Simulation summary

| compound | space group | system | method | remark | electron affinity [eV] | measured |
|---|---|---|---|---|---|---|
| SnHfO<sub>4</sub> | Cmmm | (100)-oriented surface, 13.6 Å slab | HSE06@PBE | - | 5.59 | - |
| NaK<sub>2</sub>Cl<sub>3</sub> | P-3m1 | (11-20)-oriented surface, 4.3 Å slab | PBE | - | 1.61 | - |
| ε-InSe | - | nanosheet, thickness of 2 layers | PBE+D3(BJ) | - | 4.61 | InSe (layered, R3m): electron affinity = 4.45 eV (few layers) |
| PbCdSSe | R3m | (11-20) surface, 4.0 Å film | HSE06@PBE | - | 3.15 | - |
| ZrSSe | - | nanosheet | PBE | - | 5.12 | - |
| CsNC | Amm2 | (010)-oriented surface, 17.2 Å slab | LDA | - | 1.84 | - |
| Janus SnSSe | - | nanosheet, thickness of 3 layers | HSE06@PBE | doubtful | 5.56 | - |
| HfGeN<sub>2</sub>O | Cc | (010)-oriented surface, 9.3 Å slab | TPSS | - | 2.61 | - |
| GaBP2 | P3m1 | (11-20) surface, 7.0 Å film | HSE06@PBE | - | 3.88 | - |
| MgO | - | slab cut parallel to the (001) plane, about 8 Å thick, with nickel in place of the outermost magnesium | r2SCAN | - | 3.64 | - |
| hexagonal Na<sub>3</sub>Sb | P6<sub>3</sub>/mmc | (0001)-oriented surface, 14.3 Å slab | r2SCAN | - | 1.85 | Na3Sb (hexagonal, P63/mmc): electron affinity = 2.5 eV (n-type photocathode) |
| ilmenite-type MgGeO<sub>3</sub> | - | (11-20)-oriented surface, 5.0 Å slab | PBEsol | - | 4.21 | - |
| Rb<sub>4</sub>HCl<sub>3</sub> | P4/mmm | (110)-oriented surface, 9.7 Å slab | PBE0@PBE | - | 0.51 | - |
| Sn3Se2S4 | - | Zr substituting for Sn (site 1 of 2) in a sheet, 1 in 12 | PBE0@PBE | - | 4.93 | - |
| ordered Sb<sub>2</sub>Se<sub>1.5</sub>Te<sub>1.5</sub> | P-1 | (110)-oriented surface, 14.0 Å slab | PBEsol | - | 4.54 | - |
| diamond (C) | - | (111)-oriented surface, slab thickness 12.3 Å, H-passivated | HSE06 | - | 0.84 | - |
| InAlSbBi | R3m | (11-20)-oriented surface, 9.2 Å slab | SCAN | - | 3.96 | - |
| zinc-blende ZnS | F-43m | (110) surface, 7.6 Å film | HSE06 | - | 3.04 | electron affinity = 3.8 eV ((110) face, photoemission ionisation energy minus band gap) |
| LuYCl<sub>6</sub> | - | substitutional Te impurity at the Cl site in a sheet, 1-in-24 replacement | HSE03 | - | 5.41 | - |
| layered hexagonal AlN | - | (10-10)-oriented surface, 5.7 Å slab | HSE06@PBE | - | 2.94 | AlN (P63mc): electron affinity = 1.9 eV |
| Ag<sub>3</sub>PS<sub>4</sub> | Pmn2<sub>1</sub> | (100)-oriented surface, 7.5 Å slab | r2SCAN | - | 3.45 | - |
| BiMnSbTe<sub>4</sub> | R3m | nanosheet, thickness of 2 layers | LDA | doubtful | 4.19 | - |
| SrRbCO<sub>3</sub>F | P-6m2 | (11-20)-oriented surface, 13.2 Å slab | HSE06 | - | 1.42 | - |
| TiSiC<sub>2</sub> | P3m1 | (11-20)-oriented surface, 8.1 Å slab | PBE | - | 3.16 | - |
| B1 PbSe | - | (001)-oriented surface, 9.1 Å slab | PBE | - | 3.51 | PbSe (Fm-3m): electron affinity = 4.2 eV |
| ordered Cd<sub>0.5</sub>Zn<sub>0.5</sub>Se<sub>0.5</sub>Te<sub>0.5</sub> | R3m | (11-20)-oriented surface, 6.4 Å slab | HSE06 | - | 3.47 | - |
| AlGa<sub>2</sub>PAs<sub>2</sub> | I-4m2 | (100)-oriented surface, 4.0 Å slab | revPBE+D3 | - | 3.43 | - |
| AlSc<sub>2</sub>N<sub>3</sub> | P-3m1 | (10-10)-oriented surface, 8.0 Å slab | PBEsol | - | 3.16 | - |
| ordered In<sub>0.5</sub>Ga<sub>0.5</sub>N | I-42d | (110)-oriented surface, 3.4 Å slab | HSE06@PBE | - | 4.00 | - |
| ordered Ga<sub>0.75</sub>Al<sub>0.25</sub>As | Cm | (010)-oriented surface, 8.1 Å slab | SCAN | - | 3.85 | - |
| CaCdAsCl | P-6m2 | (11-20)-oriented surface, 7.0 Å slab | PBE | - | 2.83 | - |
| ScAlN2 | P3m1 | (11-20) surface, 5.0 Å film | vdW-DF-C09 | - | 2.46 | - |